Computed values

With DFT-PBE, we obtain for Ba3SrZr2O8 in Amm2 (+3% uniaxial strain along [001]) a volume per atom of 17.5 Å³/atom.
Calculations on TaNbS4 in P-6m2, No. 187 with rVV10 yield a volume per atom of 19.8 Å³/atom.
With PBE+D3(BJ), we obtain for TiSn2Se6 in P-3m1, No. 164 a volume per atom of 23.9 Å³/atom.
Calculations on SnGeO4 in I-4m2, No. 119 with DFT-PBE yield a volume per atom of 12.6 Å³/atom.
Calculations on Ta2WRu in P4/mmm (+3% uniaxial strain along [110]) with DFT-PBEsol yield a volume per atom of 16.2 Å³/atom.
Calculations on Mn in P4_132, No. 213 with SevenNet-l3i5 (machine-learned potential) yield a volume per atom of 10.9 Å³/atom. In the lab, Mn (I-43m) shows a volume of 12.21 Å³/atom (298 K, diffraction).
Calculations on Ba3Fe2O5Se in P4/mmm, No. 123 with DFT-PBEsol yield a volume per atom of 16.5 Å³/atom.
Calculations on AlIn2Bi2As in P-6m2, No. 187 (at p = 1 GPa) with PET-OMat-S (machine-learned potential) yield a volume per atom of 34.3 Å³/atom.
Calculations on La4BiSb3 in Pm-3m, No. 221 (-1.5% [001] uniaxial strain) with DFT-PBE yield a volume per atom of 35.1 Å³/atom.
Calculations on L10 PdZn in P4/mmm, No. 123 with DFT-PBE yield a volume per atom of 14.5 Å³/atom. Experimentally, it has a volume of 14.06 Å³/atom (diffraction).
Calculations on Hf2NbMoSi4 in Pmmm, No. 47 with DFT-PBE yield a volume per atom of 16.4 Å³/atom.
Calculations on LiZnF3 in Cmcm, No. 63 with DFT-PBE yield a volume per atom of 10.8 Å³/atom.